Computed values

## Al3BAs3Sb (Amm2)
r2SCAN results
remark: doubtful
electron band mass: 0.22 mₑ

## WTi2IrO8 (Cmm2), -1.5% uniaxial strain along [001]
r2SCAN results
DOS near EF (about ±0.4 eV): 0.185 states/eV per atom
total energy per atom referenced to zero strain: 2.100 meV atom⁻¹
uniaxial stress (+ tensile, − compressive): -4.033 GPa

## Zn2SnAs3 (Cc)
MACE-MPA-0 (machine-learned potential) results
incompressibility: 53 GPa

## NaTiSe4 (P21/c)
PBEsol results
volume: 23.6 Å^3/atom
experiment: volume = 23.86 Å³/atom (diffraction)